Computed values

According to r2SCAN+rVV10, lithium strontium silver antimonide (LiSr₂AgSb₂) (P6̄m2) has a magnetic moment of 0.0 μB/atom.

According to HSE06 with spin-orbit coupling where it matters, Cd₂SbI (I4̄2d) (carriers: electrons) has a CBM effective mass of 0.12 m0.

According to r2SCAN, hafnium molybdenum germanide (HfMoGe) (P6̄2m) has a mass density of 11.22 g/cm^3, an energy above the convex hull of competing phases of 86 meV/atom, a cohesion energy of 5.80 eV/atom and a density of states at the Fermi level of 0.70 per eV per atom.

At the HSE06 level, K2TeCl6 (P21/c) shows a calculated band gap E_g of 3.4 eV.

According to r2SCAN, intermetallic Li₂Pd (P3̄m1) has a line resistivity at 8 nm linewidth and 300 K (square cross-section, r2SCAN) of 7.8 uOhm cm.

According to HSE06, LiGaGe-type LiZnSb has a calculated band gap E_g of 1.0 eV.

According to PBEsol, quasi-harmonic to first order, half-Heusler TaFeSb has an orientationally averaged linear TEC α at T = 300 K (GGA-PBEsol) of 6.3 ppm/K, an average linear thermal expansion coefficient from 300 to 1000 K calculated with PBEsol of 6.7 ppm/K and an average Grüneisen parameter at 300 K (PBEsol) of 1.61.

At the r2SCAN level, RuP2 (Fm-3m) shows a volume per atom of 15 A^3/atom. Experiment gives RuP2 (Pnnm) a volume of 14.42 Å³/atom (diffraction).

At the r2SCAN level, Chevrel-phase NaMo₆Se₈ shows a formation energy from the elements of -0.7 eV/atom.

According to r2SCAN, for the best-conducting or the mean polarisation, intermetallic SrPd₂Al₂ (P4/nmm) has a lowest plasmon energy ħω_p (highest-conductivity or averaged polarization) of 11.84 eV.

At the r2SCAN level, potassium silver chloride (K₃AgCl₄) (Pmm2) shows a formation energy from the elements of -1.8 eV/atom.

At the PBEsol level, Ca3Pt2AuAs3 (P-6m2) shows a mass density of 8.10 g/cm^3 and a density of states at the Fermi level of 0.50 per eV per atom.

At the r2SCAN+rVV10 level, Mg4Rh2ZnSn (P-4m2) shows a volume per atom of 16 A^3/atom.

At the r2SCAN with independent particles and rev-vdW-DF2's gap, where absorption reaches 1 per μm level, defect chalcopyrite CdAl₂Se₄ (I4̄) shows an optical absorption edge taken at α = 1 μm⁻¹ of 2.04 eV.

At the r2SCAN+rVV10, under hydrostatic pressure level, TlAu(SeO4)2 (C2/m) shows a bulk modulus under hydrostatic pressure of 31 GPa.

At the r2SCAN level, PbZr(AsO₄)₂ (I4̄) shows a formation energy from the elements of -1.9 eV/atom.